Simulation summary

GaAlO3 (R3c) by mBJ -> calculated minimum vertical band gap 5.968 eV [experiment: GaAlO3 (alloy, R-3c): band gap = 6.45 eV (film, XPS energy-loss onset)]
CdSc2O4 (Fd-3m) by GGA-PBE -> calculated minimum vertical band gap 2.931 eV
LaGd3O6 (P3m1) by HSEsol -> magnetization M 2.10 μB/atom
L12 TiPd3, same cell size and shape as FePd3 by GGA-PBE (remark: doubtful) -> near-Fermi-level density of states (DOS, window half-width ≈ 0.2 eV) 0.338 states/eV per atom
PdTe2 (Pa-3) by GGA-PBE -> mass per unit volume 8.082 g cm⁻³, mean nearest-neighbour distance 2.760 Å, unit-cell parameter a 6.673 Å, average distance from the Te site to its 4 nearest neighbors 2.813 Å [experiment: PdTe2 (Cd(OH)2 (C6) type, P-3m1): density = 8.3 g/cm³ (single crystal, X-ray density)]
hexagonal-diamond Ge (P63/mmc) by PET-OMat-S (machine-learned potential) -> volume per atom 24.0 Å3/atom [experiment: Ge (Fd-3m): volume = 22.64 Å³/atom (298 K, diffraction)]
InGaN2 (P-4m2), biaxially strained by +1% in the (001) plane by PBE+D4 -> volume per atom 13.5 Å3/atom
BiAlO3 (R32) by DFT-LDA -> calculated minimum vertical band gap 1.170 eV
TaNbC2 (C2/m) by LAK (remark: doubtful: it includes the strain energy of another functional's geometry) -> E_form -0.66 eV/atom
InAl3P4 (Pm) by GLLB-SC -> direction-averaged hole mass m_h (harmonic mean) 0.433 m0
SnSSe, sheet by PET-OMat-S (machine-learned potential) -> in-plane ⟨Y_2D⟩ 56.65 N/m
ScInN2 (C2/m), uniaxial strain ∥ [001]: +1.6% by GGA-PBE -> unit-cell parameter a 16.86 Å, lattice parameter b 3.251 Å, c-axis lattice parameter 5.746 Å, mass per unit volume 6.274 g cm⁻³, mean nearest-neighbour distance 2.280 Å, shortest Sc–X distance (X in the first shell) 2.242 Å
CaCu5-type lanthanum pentanickel, biaxially strained by +0.8% in the (0001) plane by GGA-PBE -> magnetization M 0.22 μB/atom
CsK3Hg4Sb4 (P2/m), uniaxial strain ∥ [100]: +3% by GGA-PBE (remark: doubtful) -> strain energy 3.490 meV per atom
RuCoIrPtSi8 (Pmm2), biaxially strained by +2.4% in the (001) plane by GGA-PBE -> near-Fermi-level density of states (DOS, window half-width ≈ 0.4 eV) 0.334 states/eV per atom
HgSnS2 (R3m) by rev-vdW-DF2 -> calculated minimum vertical band gap 0.595 eV
NbZrCN (P4/mmm), uniaxial strain ∥ [100]: -0.5% by r²SCAN (remark: doubtful: it includes the strain energy of another functional's geometry) -> strain energy 1.716 meV per atom
SrAl2SnO6 (R3) by MACE-MPA-0 (machine-learned potential) -> second-order elastic constant C44 60.58 GPa, ν_VRH 0.278, isotropic aggregate V_P 6.994 km s⁻¹, transverse elastic wave velocity in the polycrystal 3.881 km s⁻¹, Debye temperature from elastic constants 576.5 K
Bi5SbSeTe8, free-standing 2D crystal, strained -2% along both in-plane axes by HSE06@PBE -> calculated minimum vertical band gap 1.563 eV
Fe6GaSn (P4/mmm) by r²SCAN -> near-Fermi-level density of states (DOS, window half-width ≈ 0.2 eV) 0.414 states/eV per atom, spin polarisation in the vicinity of the Fermi level -1.73 %, largest on-site spin moment 2.586 μ_B
WMoN2 (Pmm2), uniaxial strain ∥ [100]: +1.5%, transverse dimensions constant by r²SCAN -> near-Fermi-level density of states (DOS, window half-width ≈ 0.2 eV) 0.521 states/eV per atom, Fermi-surface average of v_F 5.465 10⁵ m/s, strain energy 4.362 meV per atom, applied uniaxial stress (σ > 0 for tension) 9.305 GPa
Li4SrSe2Br2 (P4/mmm) by PW91 -> direction-averaged hole mass m_h (harmonic mean) 0.859 m0
SrAg2ZrS4 (Cmm2) by GGA-PBE -> volume per atom 22.6 Å3/atom
InGaO3 (R3c), uniaxial strain ∥ [0001]: +1.5% by GGA-PBEsol -> strain energy 1.481 meV per atom, applied uniaxial stress (σ > 0 for tension) 2.869 GPa